Computed values

Compound  Symmetry  Case  Functional  Remark  Result  experiment
double perovskite Tb₂NiMnO₆  -  T = 600 K  r²SCAN+U  -  cubic force at classical thermal amplitudes (% of harmonic) 20; four-phonon percentage of the total scattering rate of heat-carrying phonons 10; coherences' conductivity κC as a percentage of total lattice thermal conductivity 15  -
BaHgS2  Pmc21  holes  HSE06+SOC  -  Seebeck coefficient α for a doping density of 1e+18/cm³ at 300 K 548 μV K⁻¹; Seebeck coefficient α for a doping density of 1e+19/cm³ at 300 K 352 μV K⁻¹; Seebeck coefficient α for a doping density of 1e+20/cm³ at 300 K 174 μV K⁻¹; Seebeck coefficient α for a doping density of 1e+21/cm³ at 300 K 65 μV K⁻¹  -
M-fergusonite lutetium niobate  -  -  r2SCAN  -  cell volume per atom 11.9 A^3/atom  -
HfAu₃  Pmmn  -  r2SCAN  -  electron–phonon coupling constant λ 0.39; Σλ_ν/λ for the three lowest phonon branches (ν = 1–3) 29 %; superconducting Tc 0.13 K; Tc (anisotropic) 0.15 K; Tc^McMillan 0.14 K; critical temperature Tc estimated with the Allen–Dynes equation 0.15 K  -
RbHoO₂  R-3m  -  r2SCAN  -  Rb phonon band center 100 cm^-1; Ho phonon band center 139 cm^-1; O phonon band center 362 cm^-1  -
Zr₃O₃N₂  Cm  T = 600 K  r2SCAN  -  κL 6.5 W/m·K; lattice thermal conductivity without isotope scattering 6.5 W/m·K; lattice thermal conductivity including grain-boundary scattering (100 nm grains) 4.5 W/m·K; lattice component of thermal diffusivity 2.4 mm²/s; CV 2.67 MJ/(m³ K); heat-capacity-weighted phonon–phonon linewidth in per cent of frequency 4.0  -
HgAsP  P3m1  -  HSE06+SOC  -  Seebeck coefficient Sa of the undoped material at 300 K -1071 μV K⁻¹; Seebeck coefficient Sa of the undoped material at 600 K -547 μV K⁻¹; Seebeck coefficient Sa of the undoped material at 900 K -362 μV K⁻¹; Seebeck coefficient Sc of the undoped material at 300 K 672 μV K⁻¹; Seebeck coefficient Sc of the undoped material at 600 K 378 μV K⁻¹; Seebeck coefficient Sc of the undoped material at 900 K 262 μV K⁻¹  -
IrIn2  Fddd  In 3d core level, reference: indium, in space group 139  r2SCAN  -  core-level binding energy referenced to the Fermi level 443.68 eV; core-level binding energy shift -0.22 eV; initial-state CLS -0.31 eV; final-state screening contribution to the chemical shift 0.09 eV  -
RbSm3F10  Fm-3m  at 600 K  r2SCAN  -  wavenumber below which vibrational modes carry 50% of the heat current 45 cm^-1; wavenumber below which vibrational modes carry 90% of the heat current 130 cm^-1  -
Al2SiO5  Pnnm  -  r2SCAN  -  maximum phonon frequency 1115 cm^-1; DOS-weighted average phonon frequency ωav 526 cm^-1; first-moment Debye temperature 1008 K; maximum phonon gap width Δω_max 26 cm^-1; zero-point energy 97.7 meV/atom; specific heat at constant volume at 298 K 0.753 kJ/(kg K)  Debye temperature 838 K (single crystal, from elastic constants, mean sound speed from measured single-crystal elastic constants)
CrBAsO  Pmc21  -  r2SCAN  has imaginary modes; may be too low, without LO-TO splitting  maximum phonon frequency 847 cm^-1  -
strontium nitrate (Sr(NO₃)₂)  Fdd2  -  r2SCAN  signs depend on the cell's orientation  second-order non-linear optical coefficient d31 -0.75 pm/V; second-order non-linear optical coefficient d33 0.61 pm/V; second-order non-linear optical coefficient d32 0.35 pm/V  -
Y2Ag2Se3S  Cm  -  r2SCAN  -  cell volume per atom 23.9 A^3/atom  -
ZrBr  R-3m  holes  HSE06+SOC  -  Seebeck coefficient α for a doping density of 1e+18/cm³ at 600 K 15 μV K⁻¹; Seebeck coefficient α for a doping density of 1e+19/cm³ at 600 K 24 μV K⁻¹; Seebeck coefficient α for a doping density of 1e+20/cm³ at 600 K 88 μV K⁻¹; Seebeck coefficient α for a doping density of 1e+21/cm³ at 600 K 30 μV K⁻¹  -
Ca₆GaN₅  P6₃/mcm  n-type carriers  r²SCAN+SOC  The undoped crystal's own electrons and holes change the coefficient by 10 μV/K or more up to 10¹⁸ per cm³ at 900 K, and the second set's often at heavier doping and lower temperature too. Those values hang on the gap, and on giving electrons and holes the same relaxation time. r2SCAN usually makes a gap too narrow. HSE06 gives these bands a gap of 1.63 eV  Seebeck coefficient α for a doping density of 1e+18/cm³ at 600 K -465 μV K⁻¹; Seebeck coefficient α for a doping density of 1e+19/cm³ at 600 K -271 μV K⁻¹; Seebeck coefficient α for a doping density of 1e+20/cm³ at 600 K -110 μV K⁻¹  -
berlinite (aluminium phosphate)  -  n-type carriers  r²SCAN+SOC  -  Seebeck coefficient α for a doping density of 1e+18/cm³ at 900 K -549 μV K⁻¹; Seebeck coefficient α for a doping density of 1e+19/cm³ at 900 K -352 μV K⁻¹; Seebeck coefficient α for a doping density of 1e+20/cm³ at 900 K -168 μV K⁻¹  -